DFT results

Compound	Symmetry	System	Theory	Result	expt.
Mo2Co5NiAl4	I4/mmm, tetragonal	-	OFR2	volume per atom 11.7 A^3/atom	-
Fe6TlSn	P4/mmm, tetragonal	↑↓↑↓ spin stacking of (100) planes	BEEF-vdW	magnetization M 0.10 μ_B/atom	-
Ta3NbSi2	Cmcm	-	PET-OMAD-S (machine-learned potential)	bulk modulus B 183 GPa	-
BaFeS2O8	P-3m1, trigonal	uniaxially strained by +1.5% along [0001]	PBEsol	theoretical energy gap 0.00 eV	-
C8H6Br4	P-1, triclinic	at 6 gigapascals	HSE06+D3	volume per atom 11.6 A^3/atom	C8H6Br4 (P-1) at ambient pressure: volume = 14.70 Å³/atom (100 K, diffraction)
barium stannate (BaSnO3)	P2_1/m, monoclinic	-	HSE06	theoretical direct gap E_g,dir 4.269 eV	BaSnO3 (Pm-3m): smallest direct gap = 3.5 eV (single crystal, onset of direct absorption, approximate, ellipsometry)
Sr2Y2O4IBr	P4mm, tetragonal	-	HSE06	ΔH_f -2.98 eV per atom	-
ScCsSe2	R-3m, rhombohedral	-	r2SCAN	volume per atom 29.3 A^3/atom	-